Computed values

PBE+MBD run on BOF in Pnma, scheme: MBD, parts: chains finished: equilibrium volume V0 at the PBE+MBD level = 11.63 Å^3/atom, binding energy of chains in PBE+MBD = 101 meV/Å
PBE+MBD run on C2Cl6 in C2/m, scheme: MBD, parts: molecules finished: equilibrium volume V0 at the PBE+MBD level = 24.51 Å^3/atom, PBE+MBD lattice energy = 48.6 kJ mol⁻¹ [expt.: C2Cl6 (Pnma): volume = 22.25 Å³/atom (100 K, diffraction)]